[DD-RSH-CAM with spin-orbit coupling] monoclinic BiSiS3 in P21/c: calculated DD-RSH-CAM minimum direct gap minus fundamental gap = 0.07 eV
[r²SCAN+U] monoclinic Ag2TiF7 (silver titanium fluoride) in P21: mean atomic volume = 14.0 A^3/atom
[DD-r²SCANH with spin-orbit coupling] rhombohedral Cs3AlF6 (cesium aluminum fluoride) in R-3: calculated band gap = 11.84 eV
[HSE06] rhombohedral Li-Mg-Pb-Bi compound Li5MgPbBi in R3m: calculated band gap = 0.07 eV
[PBE] triclinic LiNi2F5 (lithium nickel fluoride) in P-1: ΔHf = -2.00 eV per atom
[r²SCAN+rVV10] rhombohedral HgIn2SeS3 in R-3m: ΔHf = -0.63 eV per atom
[r²SCAN] orthorhombic Li2CuHfO4 (lithium copper hafnium oxide) in Imm2: ΔHf = -2.39 eV per atom
[r²SCAN+rVV10] tetragonal HgO (mercury oxide) in I41md: mean atomic volume = 14.0 A^3/atom; vs lab value: HgO (Imm2): volume 16.13 Å³/atom (diffraction)
[HSE06] tetragonal Na2(BF4)F in I-42m: calculated band gap = 7.01 eV
[HSE06] tetragonal CsCuF4 (cesium copper fluoride) in I4/mcm: calculated band gap = 4.11 eV
[HSE06] rhombohedral Li3Ta2S4Cl in R-3m: calculated Eg^dir = 2.02 eV
[r²SCAN] triclinic CsRbKAs7 (cesium rubidium potassium arsenide) in P1: magnetic moment per atom = 0.00 μB per atom